Calculated properties

We ran DD-r2SCANH with spin-orbit coupling on Tl2TeI6 (space group P21/c) (on the r2SCAN+rVV10 structure) and found that its calculated band gap is 2.1 eV. In experiments on it, the optical gap is 1.47 eV (optical).

When lithiophilite (lithium manganese phosphate) is calculated with PBE+D3 (remark: D3 may have made this false), the electronic permittivity is 3.33.

We ran optB86b-vdW on hexagonal Gd5 Si3 (space group P6_3/mcm) and found that its magnetic moment is 4.6 μB per atom.

We ran r2SCAN+D3 on orthorhombic dimolybdenum carbide (space group Pbcn) and found that its volume is 12 Å³ per atom.

We ran SCAN on rock-salt potassium fluoride and found that its bulk modulus is 37 GPa. In the lab, KF (Fm-3m) shows a bulk modulus of 30.5 GPa (NaCl structure, 298 K, adiabatic).

We ran r2SCAN on FeB-type titanium monosilicide and found that its lattice constant a is 6.508 Å, its lattice constant b is 3.631 Å and its lattice constant c is 4.990 Å. Experiment gives TiSi (Pnma) a = 6.55, b = 3.64, c = 4.99 Å (published cell of synthetic TiSi, on the paper's own axes).

We ran PBEsol on monoclinic Cd1 Cu1 O6 Se2 (space group P2_1/c) (remark: in its own antiferromagnetic order) and found that its magnetic moment is 0.0 μB per atom.

We ran revTPSS on double perovskite barium nickel tungstate and found that its calculated band gap is 2.2 eV. Measurements on it find a band gap of 3.2 eV (powder, UV-visible diffuse reflectance).

When K3Mo10O30 (space group C2/m) is calculated with HSE06, the magnetic moment is 0.0 μB per atom.

We ran HSE06+D3 on D022 vanadium trialuminide (space group I4/mmm) and found that its lattice constant a is 3.673 Å and its lattice constant c is 8.107 Å. As measured, it has a = 3.78, c = 8.321 Å (diffraction).

When rock-salt lithium iodide is calculated with BLYP, the elastic constant C33 is 22.1 GPa, the elastic constant C44 is 13.4 GPa and the elastic constant C66 is 13.4 GPa. Experiment gives LiI (Fm-3m) a C44 of 14.07 GPa (NaCl type, single crystal, 295 K).

When zinc-blende mercury telluride is calculated with r2SCAN, the isotropic shear modulus is 13.8 GPa, the isotropic Young's modulus is 37.1 GPa, the isotropic Poisson's ratio is 0.345, the elastic constant C11 is 50.2 GPa, the elastic constant C12 is 34.9 GPa and the elastic constant C13 is 34.9 GPa. As measured, it has a shear modulus of 14.6 GPa (290 K, Hill average from single-crystal stiffnesses), a Young's modulus of 39.4 GPa (290 K, Hill average from single-crystal stiffnesses), a Poisson's ratio of 0.344 (isotropic average of measured elastic constants), a C11 of 53.6 GPa (zinc blende, 300 K) and a C12 of 36.6 GPa (zinc blende, 300 K).